Simulation summary

Compound & Space group & System & Functional & Remark & Result & measured \\
\hline
FFeO$_{3}$P & Cmc2$_{1}$ & - & r2SCAN+U & - & formation energy per atom -2.33 eV atom⁻¹ & - \\
N$_{2}$ScTa & P6$_{3}$/mmc & - & GGA-PBE & - & average volume per atom 10.8 Å3/atom & - \\
Cu$_{4}$Na$_{4}$SSe$_{3}$ & P-6m2 & - & r²SCAN & - & electronic part of the relative permittivity at the r²SCAN level 7.44 & - \\
Cs$_{2}$F$_{6}$KSc & Fm-3m & - & r²SCAN & - & ρ$_{calc}$ 3.99 g/cm³; energy above the convex hull of competing phases -42 meV/atom; cohesive energy of the solid 4.75 eV atom⁻¹ & - \\
Sc3ZrAl2Si4 & Amm2 & - & r²SCAN & - & magnetization M 0.00 μ_B/atom & - \\
GdN$_{2}$Ta & P6$_{3}$/mmc & - & GGA-PBE & - & maximum magnetic moment on an individual atom 6.76 Bohr magnetons; saturation magnetization 0.00 T; Fermi-level spin polarization magnitude 0.0 %; energetic preference for ferromagnetism over the lowest-lying alternative ordering -3 meV per magnetic atom & - \\
Sr3MnFe2O8 & P4/mmm & - & r²SCAN & - & magnetization M 0.00 μ_B/atom & - \\
O$_{8}$TiW$_{3}$ & P1 & - & r²SCAN & - & ρ$_{calc}$ 9.19 g/cm³; energy above the convex hull of competing phases 60 meV/atom; cohesive energy of the solid 6.62 eV atom⁻¹; Fermi-level density of states 0.36 per eV per atom & - \\
Na$_{3}$O$_{12}$Ru$_{4}$ & R-3m & - & r²SCAN & - & ρ$_{calc}$ 4.30 g/cm³; energy above the convex hull of competing phases 68 meV/atom; cohesive energy of the solid 4.52 eV atom⁻¹; Fermi-level density of states 0.07 per eV per atom & - \\
Cr$_{6}$Cs$_{4}$S$_{7}$ & P-6m2 & - & r2SCAN+rVV10 & - & formation energy per atom -0.96 eV atom⁻¹ & - \\
Li2In2GeSe6 & Cc & gap: G0W0, wavelength: 589, thickness: 500 & r2SCAN+rVV10 with independent particles and G0W0's gap, at 589 nm & - & refractive index at 589 nm (for photon energies below the direct gap) 2.49; birefringence at 589 nm (if below the direct band gap) 0.067 & - \\
Cu$_{4}$Li$_{4}$O$_{5}$ & I4mm & - & r²SCAN & the magnetic order is undecided & maximum magnetic moment on an individual atom 0.46 Bohr magnetons; saturation magnetization 0.17 T; Fermi-level spin polarization magnitude 100 %; energetic preference for ferromagnetism over the lowest-lying alternative ordering 3 meV per magnetic atom & - \\
AuClLi$_{2}$ & R-3m & - & r²SCAN & - & average volume per atom 17.6 Å3/atom & - \\
CsF$_{4}$Mn & P4/mbm & - & r2SCAN+U fit to orders, mean field & - & Curie temperature T$_{C}$ in the mean-field approximation (energy-mapping method) 205 K & - \\
PaMn2P2 & I4/mmm & - & r²SCAN & - & bulk elastic modulus 143 GPa & - \\
Ca2MgSi2O7 & P-1 & - & HSE & - & theoretical electronic band gap 6.69 eV & Ca2MgSi2O7 (P-421m): optical gap = 7.0 eV (roughly, between 10 K and room temperature, from the excitation spectra of Eu²⁺) \\
CuCl & P42/ncm & no spin & r2SCAN+rVV10 & - & formation energy per atom -0.56 eV atom⁻¹ & CuCl (nantokite, F-43m): formation enthalpy = -137.2 kJ/mol (298 K) \\
CsCu$_{3}$Se$_{2}$ & P-3m1 & - & r²SCAN & - & electronic part of the relative permittivity at the r²SCAN level 5.05 & - \\
LaS$_{3}$Y & Cmcm & - & r2SCAN+rVV10 & - & average volume per atom 24.3 Å3/atom & - \\
BCrSe$_{3}$ & P6$_{3}$/m & - & GGA-PBE & - & formation energy per atom -0.23 eV atom⁻¹ & - \\
TlBaLuF6 & P-6 & - & DD-r2SCANH with spin-orbit coupling & - & theoretical electronic band gap 5.90 eV & - \\
Nb$_{2}$SnTa & P4$_{2}$/mmc & - & GGA-PBE & - & bulk elastic modulus 169 GPa & - \\
KAlSi3O8 & Pna21 & - & r2SCAN0 & - & theoretical smallest direct gap 8.02 eV; ρ$_{calc}$ 2.50 g/cm³; energy above the convex hull of competing phases 10 meV/atom & KAlSi3O8 (microcline, P-1): density = 2.55 g/cm³ (mean value for mineral) \\
BaF$_{4}$Fe & I4/mcm & - & r2SCAN+U & - & ρ$_{calc}$ 4.38 g/cm³ & BaF4Fe (Cmc21): density = 4.74 g/cm³ \\